formula, symmetry, case, method, remark, result, measured
CdFe₂O₄, "I4₁/amd, no. 141", +1.5% [110]/[001] shear strain, r2SCAN, -, magnetic moment 0.0 μB per atom, -
Ru₂CoNiSi₈, "P2/m, no. 10", external pressure of 1.5 GPa, PBE, -, lattice constant a 6.583 Å; lattice constant b 3.815 Å; lattice constant c 7.026 Å; density 5.390 g/cm³; mean distance to the nearest neighbour 2.330 Å; shortest distance from Si to its first shell of neighbours 2.282 Å, -
ordered AgGaSe₀.₅S₁.₅, "P1, no. 1", (001) plane strained biaxially by -1.2%, SevenNet-l3i5 (machine-learned potential), doubtful, "energy relative to the unstrained cell 1.526 meV/atom; mean in-plane stress, positive in tension -0.874 GPa", -
BiTeCl, "P6₃mc, no. 186", (0001) plane strained biaxially by +4.5%, GW (G0W0@PBE), -, calculated band gap 1.3 eV, "unstrained BiTeCl (polar hexagonal layered, P63mc): band gap 0.7 eV (optical spectroscopy)"
CaBr₂, "Pnnm, no. 58", at the lattice parameters of CaCl₂, PBEsol, without LO-TO splitting, highest zone-center phonon 250 cm⁻¹, -
Cu₂AuAl, "F-43m, no. 216", -, PBEsol, -, density 10.74 g/cm³; mean distance to the nearest neighbour 2.602 Å; lattice constant a 6.010 Å; mean distance from the Al site to its 8 nearest neighbours 2.602 Å, -
YNbO4, P-4m2, at 15 GPa, r2SCAN, -, change in volume -6.793 %, -
SrCdHf₂O₆, "Fm-3m, no. 225", -, PBE0, -, calculated band gap 1.9 eV, -